Calculated properties

Fe3Ge in Fm-3m
functional: r2SCAN
cell parameter a: 5.754 angstrom
experiment: Fe3Ge (Fm-3m): a = 5.77 Å (nanostructure, HAADF-STEM)

rhombohedral cadmium sulfide (CdS) in R3m, +0.75% (0001) biaxial strain
functional: HSE06
cell parameter a: 4.199 angstrom
unit cell dimension c: 50.51 angstrom
mass per unit volume: 4.666 g/cm^3
average nearest-neighbor distance: 2.556 angstrom
smallest first-neighbour distance of sulfur: 2.555 angstrom
distance from sulfur to the furthest atom in its first coordination sphere: 2.559 angstrom
experiment: unstrained CdS (wurtzite, zincblende): density = 4.82 g/cm³ (300 K)

trigonal TiMoSi3C5 in P3m1
functional: r2SCAN
cell parameter a: 3.134 angstrom
unit cell dimension c: 13.41 angstrom
mass per unit volume: 4.194 g/cm^3
average nearest-neighbor distance: 1.920 angstrom
smallest first-neighbour distance of carbon: 1.887 angstrom
distance from carbon to the furthest atom in its first coordination sphere: 2.119 angstrom

monoclinic SO3 in P2_1/c
functional: r2SCAN+D3(BJ)
remark: doubtful
cell parameter a: 6.101 angstrom
unit cell dimension c: 8.943 angstrom
experiment: a = 6.2, b = 4.06, c = 9.31 Å (X-ray diffraction, on the paper's own axes)

tetragonal Ag2GaBSe4 in I-4
functional: PBEsol
cell parameter a: 5.773 angstrom
unit cell dimension c: 10.28 angstrom
mass per unit volume: 5.938 g/cm^3
average nearest-neighbor distance: 2.249 angstrom
average Se nearest-neighbor distance: 2.070 angstrom

orthorhombic tin oxide (SnO) in Pmn2_1
functional: r2SCAN+rVV10
cell parameter a: 3.303 angstrom
cell parameter along the b axis: 5.758 angstrom
mass per unit volume: 5.880 g/cm^3
average nearest-neighbor distance: 2.117 angstrom
smallest first-neighbour distance of oxygen: 2.117 angstrom
distance from oxygen to the furthest atom in its first coordination sphere: 2.127 angstrom
experiment: SnO (tetragonal, PbO (red) type, P4/nmm): density = 6.25 g/cm³

In2Si2O7 in Fd-3m
functional: HSE06
cell parameter a: 9.411 angstrom
mass per unit volume: 6.340 g/cm^3
average nearest-neighbor distance: 1.860 angstrom
experiment: a = 9.413 Å (powder, X-ray diffraction); In2Si2O7 (C2/m): density = 5112 kg/m³

Ti2InC in P63/mmc
functional: r2SCAN
cell parameter a: 3.131 angstrom
unit cell dimension c: 14.14 angstrom
mass per unit volume: 6.156 g/cm^3
average nearest-neighbor distance: 2.347 angstrom
smallest first-neighbour distance of titanium: 2.122 angstrom
distance from titanium to the furthest atom in its first coordination sphere: 2.122 angstrom
experiment: a = 3.13, c = 14.06 Å (MAX phase), density = 6.2 g/cm³ (theoretical density from lattice parameters)

Si2N2O in Cmc21, -4.5% biaxial strain in the (010) plane
functional: r2SCAN
cell parameter a: 8.485 angstrom
cell parameter along the b axis: 5.598 angstrom
unit cell dimension c: 4.638 angstrom
mass per unit volume: 3.021 g/cm^3
average nearest-neighbor distance: 1.642 angstrom
smallest first-neighbour distance of silicon: 1.609 angstrom
experiment: Si2N2O (Cmc21): a = 8.871, b = 5.491, c = 4.85 Å (diffraction, on the paper's own axes); unstrained Si2N2O (sinoite, Cmc21): density = 2.84 g/cm³ (calculated from X-ray cell)

orthorhombic Mg2SiO4 in Cmc2_1
functional: HSE06
cell parameter a: 2.759 angstrom
cell parameter along the b axis: 9.376 angstrom
unit cell dimension c: 9.354 angstrom
mass per unit volume: 3.861 g/cm^3
average nearest-neighbor distance: 1.843 angstrom
average bond length from Mg to its 4 closest atoms: 2.047 angstrom
experiment: Mg2SiO4 (forsterite, Pnma): density = 3.22 g/cm³ (theoretical density)

monoclinic MoSi3C4 in Cm
functional: r2SCAN
cell parameter a: 10.60 angstrom
cell parameter along the b axis: 3.056 angstrom
unit cell dimension c: 5.520 angstrom
mass per unit volume: 4.290 g/cm^3
average nearest-neighbor distance: 1.891 angstrom
β (conventional cell): 98.80 degrees

rhombohedral scandium indium aluminum nitride (ScIn2AlN4) in R-3m
functional: r2SCAN
cell parameter a: 3.174 angstrom
unit cell dimension c: 31.04 angstrom
mass per unit volume: 6.580 g/cm^3
average nearest-neighbor distance: 2.211 angstrom

cubic cesium lithium bismuth chloride (Cs2LiBiCl6) in Fm-3m
functional: HSE06
cell parameter a: 10.68 angstrom
mass per unit volume: 3.791 g/cm^3
average nearest-neighbor distance: 2.867 angstrom

trigonal Cs2CoS2F in P-3m1, +2.25% strain applied along the [0001] axis
functional: r2SCAN
cell parameter a: 3.658 angstrom
unit cell dimension c: 11.60 angstrom
mass per unit volume: 5.039 g/cm^3
average nearest-neighbor distance: 2.650 angstrom
smallest first-neighbour distance of fluorine: 2.923 angstrom
distance from fluorine to the furthest atom in its first coordination sphere: 2.923 angstrom

monoclinic ordered Cu5Sn0.5Ge0.5 in C2/m
functional: r2SCAN
cell parameter a: 7.622 angstrom
cell parameter along the b axis: 7.621 angstrom
unit cell dimension c: 5.542 angstrom
mass per unit volume: 9.073 g/cm^3
average nearest-neighbor distance: 2.529 angstrom
β (conventional cell): 109.9 degrees

trigonal potassium sodium copper selenide (KNaCu2Se2) in P-3m1
functional: HSE06
cell parameter a: 7.221 angstrom
cell parameter along the b axis: 4.170 angstrom
unit cell dimension c: 8.924 angstrom
mass per unit volume: 4.290 g/cm^3
average nearest-neighbor distance: 2.694 angstrom
average bond length from Na to its 12 closest atoms: 3.137 angstrom

orthorhombic LaYO3
functional: r2SCAN
cell parameter a: 6.089 angstrom
cell parameter along the b axis: 8.527 angstrom
unit cell dimension c: 5.884 angstrom
mass per unit volume: 5.996 g/cm^3
average nearest-neighbor distance: 2.277 angstrom
closest interatomic contact involving yttrium: 2.241 angstrom
experiment: a = 5.89, b = 6.086, c = 8.511 Å (orthorhombic perovskite, Pbnm setting, on the paper's own axes)

fluorite-type SrCl2 in Fm-3m
functional: r2SCAN
cell parameter a: 6.993 angstrom
mass per unit volume: 3.079 g/cm^3
average nearest-neighbor distance: 3.028 angstrom
average bond length from Sr to its 8 closest atoms: 3.028 angstrom
experiment: a = 6.994 Å (cubic), density = 3.052 g/cm³ (fluorite, 300 K, X-ray)

trigonal Ge6SSeTe4 in P3m1
functional: r2SCAN+rVV10
cell parameter a: 4.068 angstrom
unit cell dimension c: 21.18 angstrom
mass per unit volume: 5.782 g/cm^3
average nearest-neighbor distance: 2.736 angstrom
smallest first-neighbour distance of tellurium: 2.787 angstrom
distance from tellurium to the furthest atom in its first coordination sphere: 2.792 angstrom

MgIn2SiO6 in R-3
functional: r2SCAN
cell parameter a: 5.231 angstrom
unit cell dimension c: 12.92 angstrom
mass per unit volume: 6.149 g/cm^3
average nearest-neighbor distance: 1.885 angstrom

monoclinic Li3BrICl in Cc
functional: r2SCAN
cell parameter a: 7.261 angstrom
cell parameter along the b axis: 12.51 angstrom
unit cell dimension c: 7.225 angstrom
mass per unit volume: 2.825 g/cm^3
average nearest-neighbor distance: 2.470 angstrom
β (conventional cell): 109.6 degrees

orthorhombic intermetallic W5Ag in Cmmm, -1% (001) biaxial strain
functional: r2SCAN
cell parameter a: 4.507 angstrom
cell parameter along the b axis: 9.236 angstrom
unit cell dimension c: 4.612 angstrom
mass per unit volume: 17.77 g/cm^3
average nearest-neighbor distance: 2.700 angstrom
smallest first-neighbour distance of tungsten: 2.648 angstrom

orthorhombic hafnium zirconium titanium oxide (Hf2ZrTiO8) in Cmm2
functional: HSE06
cell parameter a: 6.726 angstrom
cell parameter along the b axis: 6.751 angstrom
unit cell dimension c: 6.312 angstrom
mass per unit volume: 7.232 g/cm^3
average nearest-neighbor distance: 2.013 angstrom

trigonal InGa3P3Sb in P3m1, +1.6% (11-20) biaxial strain
functional: r2SCAN
cell parameter a: 4.084 angstrom
unit cell dimension c: 13.58 angstrom
mass per unit volume: 4.618 g/cm^3
average nearest-neighbor distance: 2.445 angstrom
smallest first-neighbour distance of gallium: 2.370 angstrom
distance from gallium to the furthest atom in its first coordination sphere: 2.694 angstrom